With PET-OMat-S (machine-learned potential), we obtain for SSe$_2$TeZn$_4$ (Cm, no. 8) an atomic volume of 24.2 Å^3/atom.

Calculations on As$_4$Ga$_3$In$_5$N$_4$ (R3m, no. 160) with r2SCAN meta-GGA yield an atomic volume of 19.7 Å^3/atom.

Calculations on In$_3$Se$_4$ (R$\bar{3}$m, no. 166) with r²SCAN+D3(BJ) yield an atomic volume of 25.2 Å^3/atom.

Calculations on BiCd$_2$O$_6$Sb (R$\bar{3}$, no. 148) with HSE06 hybrid DFT yield an atomic volume of 13.7 Å^3/atom.

Measurements on Mo2Zr (Fd-3m) find a volume of 18.15 Å³/atom (diffraction). Calculations on C15 Mo$_2$Zr (Fd$\bar{3}$m, no. 227) with DFT (PBEsol) yield an atomic volume of 17.8 Å^3/atom.

With r²SCAN+rVV10, we obtain for AgCuSe$_4$SiZn (I$\bar{4}$, no. 82) an atomic volume of 22.3 Å^3/atom.

Calculations on F$_2$H$_4$NiO$_2$ (C2/m, no. 12) with BEEF-vdW yield an atomic volume of 8.9 Å^3/atom.

Experiment gives BaS3Ti (P63/mmc) a volume of 22.92 Å³/atom (diffraction). Calculations on BaS$_3$Ti (Pm$\bar{3}$m, no. 221) with r2SCAN meta-GGA yield an atomic volume of 22.4 Å^3/atom.